Simulation summary

According to r²SCAN, vanadium at the Ta position (site 3 of 3) in TaNbO₅ (tantalum niobium oxide) [P1] (1 in every 6 substituted) has a substitutional energy of 1.93 eV. According to HSE06@PBE, the (11-20) surface of NaYS2 [R-3m] (5.9 Å film) has a calculated bandgap of 2.89 eV. In experiments on NaYS2 (R-3m), the optical gap is 4.01 eV (at room temperature, from photoluminescence excitation spectra, on an Eu-doped single crystal). At the PBE level, P substituting for C in In2CTe [R3m] (1 in 7) shows a substitutional energy of -2.64 eV. At the PBE level, Sb at the Si position in thortveitite (Sc₂Si₂O₇) [C2/m] (1 in every 6 substituted) shows an a-axis length of 6.546 Å, a b-axis lattice constant of 8.778 Å, a unit cell dimension c of 4.807 Å, an avg. dopant–NN distance (4 neighbors) of 1.979 Å and a relative change in mean atomic volume of 3.022 %. At the revTPSS level, a neutral As vacancy in InAlAsSb [R3m] (28-atom cell, from the pure elements) (remark: doubtful: it includes the strain energy of another functional's geometry) shows a formation energy of 1.23 eV. According to r²SCAN, a (100)-oriented intermetallic MoNi₃ surface [Pmmn] (8.4 Å thick) has a DOS within ~0.2 eV of EF of 0.831 states/eV per atom. According to r²SCAN, a neutral Si-on-W antisite in W₂MoSi₆ (tungsten molybdenum silicide) [Fmmm] (calculated in a cell of 27 atoms) has a DOS within ~0.4 eV of EF of 0.207 states/eV per atom. At the PBEsol level, a (110) thin film of ordered Sc₀.₅In₀.₅N (slab thickness ca. 9 Å, Miller indices {100} in the underlying cubic lattice, Y substitution at the outermost Sc positions) shows a WF of 3.35 eV. According to r²SCAN, a neutral Ti-on-Mo antisite in TiMoN (titanium molybdenum nitride) [P3m1] (27 atoms per supercell, pure elements as reference) has a formation energy of -1.83 eV. At the rSCAN level, a (100) slab of LiFeP (lithium iron phosphide) [P4/nmm] (9.1 Å thick) (remark: doubtful) shows a WF of 4.36 eV. At the PBE+D3(BJ) level, Cl substituting for S (site 2 of 2) in TaS2 [R-3m] (1 in 16) shows a DOS within ~0.4 eV of EF of 0.460 states/eV per atom. According to rSCAN, a (010)-oriented orthorhombic InS surface (5.3 Å thick) has a surface energy per unit area of 0.81 J m-2. At the PBE level, Pd4Se5S3 [R3] shows an enthalpy of formation of -0.22 eV atom⁻¹. According to PBE, ordered PtGe₀.₅Si₀.₅ [P2₁/m] has a DOS within ~0.4 eV of EF of 0.282 states/eV per atom. At the r²SCAN level, a (010)-oriented Ti₂CN surface [C2/m] (4.5 Å thick) shows a surface energy per unit area of 3.60 J m-2. According to PBEsol, Pb at the In position (site 2 of 4) in In₂GaAlN₄ (indium gallium aluminum nitride) [P3m1] (1 in every 12 substituted) (remark: doubtful) has a net magnetic moment of the simulation cell (spin only) of 0.125 μB and a maximum spin magnetic moment on a single atom of 0.028 μB.